{"formula": "ScInN2", "sg": "#160", "xc": "DFT-PBEsol", "elastic Debye temperature [K]": 402.7}
{"formula": "ScPt", "sg": "#166", "xc": "DFT-PBEsol", "elastic Debye temperature [K]": 254.3, "observed": "ScPt (CsCl type, Pm-3m): Debye temperature 227 K (calorimetric, extrapolated to 0 K)"}
{"formula": "VNbCO", "sg": "#156", "xc": "DFT-PBEsol", "elastic Debye temperature [K]": 660.3}
{"formula": "NiCuAl2", "sg": "#123", "xc": "DFT (r2SCAN)", "elastic Debye temperature [K]": 512.7}
{"formula": "MoCo2Al", "sg": "#123", "xc": "DFT (r2SCAN)", "elastic Debye temperature [K]": 612.6}
{"formula": "Mg2STe", "sg": "P-4m2", "xc": "DFT-PBEsol", "elastic Debye temperature [K]": 234.9}
{"formula": "Sr2CaNSb", "sg": "P4/mmm", "xc": "PET-OMAD-S (machine-learned potential)", "elastic Debye temperature [K]": 339.9}
{"formula": "Ir2RhPt", "sg": "#139", "xc": "DFT-PBEsol", "elastic Debye temperature [K]": 410.8}
{"formula": "hexagonal niobium diboride", "xc": "DFT-PBEsol", "elastic Debye temperature [K]": 880.5, "observed": "Debye temperature 846 K (polycrystal, calorimetric, low-temperature specific heat)"}
{"formula": "ZrNbC", "sg": "R3m", "xc": "DFT-PBEsol", "elastic Debye temperature [K]": 329.4}
{"formula": "alpha-germanium telluride", "sg": "#160", "case": "-3% biaxial strain parallel to (0001)", "xc": "DFT-PBEsol", "elastic Debye temperature [K]": 253.7, "observed": "unstrained GeTe (R3m): Debye temperature 166 K (calorimetric, low-temperature limit)"}
{"formula": "AlB2-type tantalum diboride", "sg": "#191", "xc": "DFT-PBEsol", "elastic Debye temperature [K]": 656.0, "observed": "Debye temperature 545 K"}
{"formula": "defect chalcopyrite cadmium thiogallate", "case": "1.5 GPa", "xc": "DFT-PBEsol", "elastic Debye temperature [K]": 283.8, "observed": "CdGa2S4 (phase not stated) at ambient pressure: Debye temperature 373 K (80 K, calorimetric, effective value from heat capacity at the stated temperature)"}
{"formula": "α-Ti", "sg": "P63/mmc", "xc": "DFT-PBEsol", "elastic Debye temperature [K]": 402.1, "observed": "Debye temperature 430 K (hcp)"}
{"formula": "CuAu-ordered GaAlAs2", "xc": "PET-OMat-S (machine-learned potential)", "elastic Debye temperature [K]": 348.1}
{"formula": "ZrMoN2", "sg": "#187", "xc": "DFT-PBEsol", "elastic Debye temperature [K]": 610.3}